DFT results

Au₂O₂(NO₃) (C2/m)
functional: r2SCAN+rVV10
magnetic moment: 0.00 μB/atom

ScZr₈In (P2₁/m)
functional: DFT (r2SCAN)
formation energy: -0.10 eV/atom

La5C2Te4 (I4/m)
functional: DFT-PBEsol
volume: 28.1 Å³/atom

Mn₄P₂S (I-4m2)
functional: hybrid DFT (HSE06)
calculated band gap: 0.97 eV

Li₅NiO₄ (C2/m)
functional: DFT (r2SCAN)
density: 3.28 g/cm³
energy above competing phases: 74 meV/atom
cohesive energy: 4.13 eV/atom

MgOsSi (I4mm)
functional: hybrid DFT (HSE06)
calculated band gap: 0.39 eV

RbLiLu2S4 (R-3m), gap: HSE06, wavelength: 589, thickness: 500
functional: r2SCAN+rVV10 with independent particles and HSE06's gap, where absorption reaches 1 per μm
remark: by direct transitions alone, 0.97 eV above the indirect gap
photon energy at which absorption reaches 1 per μm: 4.08 eV

double perovskite Ba2ScNbO6 (Fm-3m)
functional: DFT (r2SCAN)
density: 6.04 g/cm³
energy above competing phases: -88 meV/atom
cohesive energy: 6.58 eV/atom

Mn₂V₄O₁₃ (C2/m)
functional: r2SCAN+U
density: 3.76 g/cm³
energy above competing phases: 30 meV/atom

Ag₃O₄ (Fm-3m)
functional: DFT (r2SCAN)
volume: 16.3 Å³/atom
lab value: Ag3O4 (P21/c): volume = 12.84 Å³/atom (diffraction)

NaSn₂Sb₂ (P-3m1)
functional: DFT (r2SCAN)
magnetic moment: 0.00 μB/atom

NaNiMnO₄ (P2₁/m)
functional: DFT (r2SCAN)
density: 4.27 g/cm³
energy above competing phases: -12 meV/atom
cohesive energy: 4.63 eV/atom

MnAlCl₅ (C2/c)
functional: r2SCAN+U
density: 2.27 g/cm³
energy above competing phases: 20 meV/atom

BeAl2S4 (I-42m)
functional: r2SCAN+rVV10
density: 2.39 g/cm³
energy above competing phases: -1 meV/atom
cohesive energy: 4.64 eV/atom

ErCoSn (Pnma)
functional: DFT-PBE
formation energy: -0.48 eV/atom

NaThO(BO₃) (P-6m2)
functional: DFT (r2SCAN)
formation energy: -3.08 eV/atom

Cu₂ZnGeTe₄ (Pmn2₁)
functional: DFT (r2SCAN)
magnetic moment: 0.00 μB/atom

CsB₆S₃ (R-3)
functional: DFT-PBE
formation energy: -0.22 eV/atom

Na₂WF₈ (I422), NSP calculation
functional: DFT (r2SCAN)
density: 3.41 g/cm³
cohesive energy: 4.48 eV/atom

CoTiNbO6 (R3), no spin
functional: r2SCAN+U
formation energy: -2.52 eV/atom

CsCl-type CsBr (Pm-3m)
functional: DFT (r2SCAN)
magnetic moment: 0.00 μB/atom

Li₂Ag₂O₃ (P-1)
functional: DFT (r2SCAN)
magnetic moment: 0.00 μB/atom

LiAs₃Se₅ (P-1)
functional: DFT (r2SCAN)
magnetic moment: 0.00 μB/atom

Li₂YScSe₄ (R-3m)
functional: hybrid DFT (HSE06)
formation energy: -1.84 eV/atom

NiB (I4₁/amd)
functional: DFT-PBE
shear modulus: 103 GPa
Young's modulus: 273 GPa

Hf₃NiN (Cmcm)
functional: r2SCAN+rVV10
bulk modulus: 188 GPa
shear modulus: 104 GPa
Young's modulus: 263 GPa

Pt₃Si (Pm-3m)
functional: DFT (r2SCAN)
magnetic moment: 0.00 μB/atom

FeNiPd₂ (I4/mmm)
functional: DFT (r2SCAN)
formation energy: -0.09 eV/atom

Pb₂MgWO₆ (C2/m)
functional: DFT (r2SCAN)
formation energy: -2.09 eV/atom

RbSnBi (Pnma)
functional: DFT-PBE
density: 5.27 g/cm³
energy above competing phases: -6 meV/atom
cohesive energy: 2.41 eV/atom
states at Fermi level: 0.06 per eV per atom

ZrPH (P63/mmc)
functional: DFT-PBE
magnetic moment: 0.00 μB/atom

Cs3Br2Cl (Immm)
functional: DFT-PBE
calculated least direct gap: 4.35 eV